We ran GW (G0W0 from PBE) on zinc-blende AlP (F-43m) (-1% biaxial strain in the (001) plane) and found that its calculated direct gap Eg,dir is 4.238 eV. In the lab, unstrained AlP (F-43m) shows a smallest direct gap of 3.6 eV (298 K, at zone centre). We ran r²SCAN on TaVMoC2 (R3m) and found that its ρ × λ parallel to the c axis is 6.943 10⁻¹⁶ Ω m². We ran DFT-LDA on VO (Pm-3m) and found that its calculated band gap is 0.0 eV. We ran PET-OMAD-S (machine-learned potential) on C15 CaIr2 (Fd-3m) and found that its bulk elastic modulus is 170 GPa. We ran HSE on Al₂GaN₃ (P3m1, no. 156) (-3% equibiaxial strain in (0001), other strain components zero) and found that its calculated direct gap Eg,dir is 4.643 eV. As measured, Al2GaN3 (alloy, P63mc) has a band gap of 4.87 eV (film, optical transmittance and reflectance). We ran PBE0@PBE on AlBP₂ (R3m, no. 160) (-1.5% equibiaxial strain in (112̄0), other strain components zero) and found that its calculated band gap is 1.7 eV. We ran LAK on ScInN2 (P4/nmm) and found that its CBM effective mass is 0.37 mₑ. We ran GGA-PBEsol on WGeSi (I4mm, no. 107) and found that its cell volume per atom is 14 Å³ per atom. We ran PBEsol on HSE06 bands + SOC on ordered Sc₀.₅Al₀.₅N (P4̄m2, no. 115) and found that its directionally averaged hole mobility at 300 K is 51.41 cm²/(V s), its μh (⊥ c, 300 K) is 29.79 cm²/(V s) and its hole mobility along the c axis at 300 K is 94.63 cm²/(V s). We ran GGA-PBE on AlB2N2P (I-4m2) and found that its heat of formation is -0.6 eV atom⁻¹. When MgNaAs (P4/nmm, no. 129) is calculated with HSE, the calculated band gap is 1.8 eV. We ran PBEsol+D3(BJ) on sphalerite-type CdSe (+2.4% isotropic strain within the (111) plane) and found that its harmonic average of the effective mass of holes over crystal directions is 0.227 mₑ. Experiment gives unstrained CdSe (P63mc) a hole mass of 0.6 m_e (density-of-states). When BP (P6₃/mmc, no. 194) is calculated with WC, the cell volume per atom is 10 Å³ per atom. Experiment gives BP (F-43m) a volume of 11.77 Å³/atom (diffraction). We ran PET-OMAD-S (machine-learned potential) on NiSi₂ (Fm3̄m, no. 225) (at 2 GPa) and found that its cell volume per atom is 13 Å³ per atom. Measurements on NiSi2 (Fm-3m) at ambient pressure find a volume of 13.17 Å³/atom (diffraction). We ran GGA-PBEsol on Al₂ScN₃ (I4̄m2, no. 119) (uniaxial strain ε = -0.5% along [110]) and found that its mean ε_trans is 0.196 %. When hcp Cd is calculated with r²SCAN, the cell volume per atom is 22 Å³ per atom. When it is measured, the volume is 21.59 Å³/atom (diffraction).